First-principles data

A (010)-oriented surface of ordered Ge0.5Si0.5O2 (Cmmm) (film 9.2 angstroms in thickness) was studied in PBE0@PBE, where its theoretical energy gap equals 4.69 eV.

Neutral N at an interstitial site (N_i) in Ag2Na (Fd-3m) (24-atom supercell, Na-rich conditions) was studied in LAK (remark: doubtful: it includes the strain energy of another functional's geometry), where its energy of formation equals 2.89 eV.

WTaN2 (P-6m2) was studied in r²SCAN, where its cell length a equals 2.901 Å and its c-axis length equals 5.774 Å.

Within r2SCAN+rVV10, B11 AgZr (P4/nmm) is found to have a D(E) averaged from about 0.2 eV below to about 0.2 eV above EF of 0.536 states/eV per atom and a mean Fermi speed of 5.110 10⁵ m/s.

MAX-phase Ti2CGe was studied in GGA-PBE, where its D(E) averaged from about 0.4 eV below to about 0.4 eV above EF equals 0.418 states/eV per atom.

Ge5Si (P3m1) was studied in GGA-PBEsol, where its cell length a equals 3.991 Å and its c-axis length equals 9.761 Å.

Within DFT-LDA, neutral H at an interstitial site (H_i) in MAX-phase Cr2CGe (32-atom cell, chemical potentials of the pure elements) (remark: doubtful: it includes the strain energy of another functional's geometry) is found to have an energy of formation of 0.77 eV.

Within MACE-MPA-0 (machine-learned potential), CuGaS2 (P3m1) is found to have an atomic volume of 19.3 A^3/atom. As measured, CuGaS2 (I-42d) has a volume of 18.72 Å³/atom (diffraction).

ordered Zr0.2Ti0.8N (R-3m) was studied in r²SCAN, where its cell length a equals 3.045 Å and its c-axis length equals 37.34 Å.

Within rVV10, Al5GaN6 (Cm) is found to have a theoretical energy gap of 3.54 eV.

The (0001) surface of Fe2O3 (R-3c) (4.4 Å film) was studied in GGA-PBEsol (remark: doubtful), where its mean nearest-neighbour distance equals 1.781 Å, its film thickness (nucleus to nucleus) equals 3.157 Å and its shortest interatomic distance equals 1.758 Å.

Within GGA-PBE, a (11-20)-oriented surface of ordered Sc0.5Al0.5N (P3m1) (film 8.4 angstroms in thickness) is found to have a theoretical energy gap of 2.11 eV.